First-principles data

[r2SCAN0] zinc blende BP (F-43m): Debye temperature T_D = 1124 K; vs measured: Debye temperature = 985 K
[r²SCAN] ulexite (NaCaB5O6(OH)6·5H2O): calculated direct gap E_g^dir = 5.89 eV
[G0W0@r2SCAN, plus r2SCAN's shift by spin-orbit coupling] CaZn2P2 (P-3m1), on the r2SCAN structure: calculated direct gap E_g^dir = 2.03 eV
[r²SCAN] L12 Rh3Th: length of lattice vector a = 4.103 Å; vs measured: a = 4.139 Å (Cu3Au type)
[rev-vdW-DF2] chalcopyrite P2SnZn (I-42d): bulk modulus B = 67 GPa; vs measured: bulk modulus = 69.4 GPa (chalcopyrite, 298 K)
[HSEsol] A15 V3Ge (Pm-3n): length of lattice vector a = 4.699 Å; vs measured: a = 4.769 Å (beta-W type (A15), X-ray diffraction)
[PBE0] calcite CaCO3 (R-3c): cell volume per atom = 12.4 Å³/atom; vs measured: volume = 12.23 Å³/atom (298 K, diffraction)
[TASK] uraninite (O2U), geometry: r2SCAN+U: calculated band gap = 0.29 eV; vs measured: optical gap = 2.0 eV (fluorite, approximate value)